DFT results

EAM (force field) gives NiW [No. 166] a bulk modulus of 136 GPa.
PET-MAD-S 1.6 (machine-learned potential) gives CaWO4 [No. 141] a bulk modulus of 80 GPa. In experiments on CaWO4 (tetragonal, I41/a), the bulk modulus is 80.54 GPa (293 K, Hill average of measured adiabatic single-crystal elastic constants).
rigid-ion Morse (force field) gives MgZn4O5 [R3m] a bulk modulus of 145 GPa.
PBE predicts that MgSiN2 [No. 156] has a bulk modulus of 148 GPa. Measurements on MgSiN2 (Pna21) find a bulk modulus of 184 GPa (powder).
LDA predicts that cubic CsSnCl3 [Pm-3m] has a bulk modulus of 36 GPa.
MACE-MPA-0 (machine-learned potential) gives Ta2Nb5C7 [C2/m] a bulk modulus of 347 GPa.
MACE-MPA-0 (machine-learned potential) predicts that Ti4VN5 [R-3m] has a bulk modulus of 240 GPa.
PBE predicts that zincblende MgTe has a bulk modulus of 34 GPa.
PET-OMat-S (machine-learned potential) gives Sc2In3GaN6 [No. 8] a bulk modulus of 158 GPa.
PET-OMAD-S (machine-learned potential) gives Mg2BePAs [P3m1] a bulk modulus of 66 GPa.
PET-OMat-S (machine-learned potential) gives Pd12ZnAl3 [No. 123] a bulk modulus of 155 GPa.
r2SCAN gives In4AsN3 [P-43m] a bulk modulus of 108 GPa.
PET-OMat-S (machine-learned potential) predicts that Rb2AuInI6 [No. 123] has a bulk modulus of 19 GPa.
PBE predicts that Y4PN3 [No. 221] has a bulk modulus of 125 GPa.
PET-OMat-S (machine-learned potential) gives InGaSb2 [No. 156] a bulk modulus of 39 GPa.
BLYP predicts that InScN2 [No. 156] has a bulk modulus of 119 GPa.
LDA predicts that TlInSe2 [No. 140] has a bulk modulus of 36 GPa.
LDA gives rock-salt YTe a bulk modulus of 75 GPa. When it is measured, the bulk modulus is 67 GPa (powder, high-pressure energy-dispersive XRD).
PBEsol predicts that D019 Mg3Sn has a bulk modulus of 44 GPa.
PBE+D3(BJ) gives Ga2SeS [No. 187] a bulk modulus of 32 GPa.
PET-OMat-S (machine-learned potential) gives MoIrSiGe [No. 25] a bulk modulus of 209 GPa.
MACE-MPA-0 (machine-learned potential) predicts that NaNdZr2O6 [No. 225] has a bulk modulus of 168 GPa.
PBEsol gives Sn2CdZnO4 [P4/mmm] a bulk modulus of 126 GPa.
PBE gives In4SbP3 [No. 215] a bulk modulus of 52 GPa.